Computed values

Crystal & Symmetry & Case & Functional & Remark & Result & experiment \\
\hline
tetragonal Y$_2$SiAlC & P4/mmm, #123 & lattice fixed to that of Y$_2$GaAlC & HSE & - & density of states within about 0.2 eV of the Fermi level 0.397 states/eV per atom & - \\
monoclinic ZnCdBe$_2$Se$_2$S$_2$ & C2, #5 & - & r²SCAN & - & static permittivity 8.9 & - \\
monoclinic Nb$_2$AlScO$_8$ & P2, #3 & - & revTPSS & doubtful: it includes the strain energy of another functional's geometry & energy of mixing from ScNbO4 and AlNbO4 in the P2/c structure 20.92 meV/atom & - \\
stannite ZnCu$_2$GeSe$_4$ & I$\bar{4}$2m, #121 & -3.6% [100] uniaxial strain, lateral dimensions fixed & HSE & - & theoretical band gap 0.94 eV & unstrained ZnCu2GeSe4 (tetragonal): band gap 1.63 eV \\
tetragonal Cu$_2$LaB$_2$C & I4/mmm, #139 & - & r²SCAN+SOC & - & energy of formation -0.29 eV/atom & - \\
Nb3Fe & Fm-3m & on the lattice of Nb3Ru & HSE & - & theoretical band gap 0.00 eV & - \\
tetragonal RuNbTa$_2$ & P4/mmm, #123 & - & GGA-PBEsol & - & volume 16.3 Å³/atom & - \\
GaAl3N2As2 & P3m1 & on the lattice of GaAl3N2P2 & GGA-PBEsol & - & density of states within about 0.2 eV of the Fermi level 0.086 states/eV per atom & - \\
rhombohedral ZrAg$_2$TeO$_6$ & R3, #146 & - & HSE & - & lowest optical phonon at the zone centre (negative if imaginary) 65.96 cm⁻¹ & - \\
tetragonal Cs$_4$FrHBr$_4$ & I4/m, #87 & uniaxial [100] strain of -1.5% & DD-r²SCANH+SOC & - & theoretical smallest direct gap 5.902 eV & - \\
rhombohedral BiZn$_2$SbO$_6$ & R$\bar{3}$, #148 & - & SCAN+rVV10 & - & theoretical smallest direct gap 2.837 eV & - \\
Sc2ZrPdPt2 & C2/c & - & SevenNet-0 (machine-learned potential) & - & volume 19.4 Å³/atom & - \\
TaPt2Cu & Pmmm & - & r²SCAN & - & volume 14.9 Å³/atom & - \\
tetragonal Nb$_2$V$_2$CN$_3$ & P4mm, #99 & lattice fixed to that of Ti$_2$Nb$_2$CN$_3$ & BLYP & - & theoretical band gap 0.00 eV & - \\
RhB2 & Pmmn & - & LDA & - & density of states within about 0.2 eV of the Fermi level 0.458 states/eV per atom & - \\
tetragonal Co$_4$CuFeSc$_2$C$_2$ & I4/mmm, #139 & - & SevenNet-l3i5 (machine-learned potential) & - & bulk modulus 157 GPa & - \\
tetragonal ZnBeGe$_2$N$_4$ & I$\bar{4}$, #82 & - & PET-MAD-S 1.6+D3(BJ) (machine-learned potential) & without LO-TO splitting & top optical phonon 779 cm-1 & - \\
tetragonal AlGe$_2$Sb & I$\bar{4}$2d, #122 & +1.6% equibiaxial strain in (001) & LDA & - & energy relative to the unstrained cell 3.998 meV/atom; mean in-plane stress, positive in tension 1.539 GPa & - \\
cubic AlGaNi$_2$ & Fm$\bar{3}$m, #225 & - & SOGGA & - & density of states within about 0.2 eV of the Fermi level 0.422 states/eV per atom; mean Fermi velocity 7.154 10⁵ m/s & - \\
LiTl & Pm-3m & - & GGA-PBEsol & - & energy of formation -0.26 eV/atom & formation enthalpy -53.55 kJ/mol (293 K, quoted from Kubaschewski) \\
Ru3CN2 & Amm2 & - & GGA-PBEsol & - & density of states within about 0.2 eV of the Fermi level 0.688 states/eV per atom & - \\
orthorhombic CoFeB & Ima2, #46 & - & MACE-MPA-0 (machine-learned potential) & - & energy of formation -0.30 eV/atom & - \\
monoclinic Sn$_4$SrBaAs$_4$ & P2/m, #10 & - & LDA & - & volume 27.3 Å³/atom & - \\
rhombohedral PbCu$_2$Cl$_6$ & R3, #146 & - & rVV10 & without LO-TO splitting & top optical phonon 298 cm-1 & - \\
BaTiV2O8 & P-3m1 & - & r²SCAN & - & mean electron mass 1.09 m_e & - \\
MgAl2Se4 & Fd-3m & - & AM05 & - & shear modulus (Hill average) 27.98 GPa; Young's modulus (Hill average) 73.54 GPa; elastic constant C11 84.81 GPa; elastic constant C12 56.57 GPa; elastic constant C44 44.11 GPa & - \\
hexagonal NbS & P$\bar{6}$m2, #187 & +2% equibiaxial strain in (10$\bar{1}$0) & MS-B86bl & - & volume 15.8 Å³/atom & unstrained NbS (P-6m2): volume 15.55 Å³/atom (diffraction) \\
tetragonal BeCd$_4$SeTe$_4$ & I$\bar{4}$m2, #119 & - & SOGGA & - & mean electron mass 0.09 m_e & - \\
tetragonal In$_4$As$_2$PSb & I$\bar{4}$, #82 & - & HSE & - & lowest optical phonon at the zone centre (negative if imaginary) 54.47 cm⁻¹ & - \\
orthorhombic Cd$_5$SSe$_3$Te & Imm2, #44 & - & GGA-PBEsol & without LO-TO splitting & top optical phonon 251 cm-1 & - \\
orthorhombic CoMn & Pmma, #51 & pressurized to 4 GPa & r²SCAN & without LO-TO splitting & top optical phonon 332 cm-1 & - \\
trigonal WScAcO$_6$ & P312, #149 & - & SevenNet-0+D3(BJ) (machine-learned potential) & - & volume 14.7 Å³/atom & - \\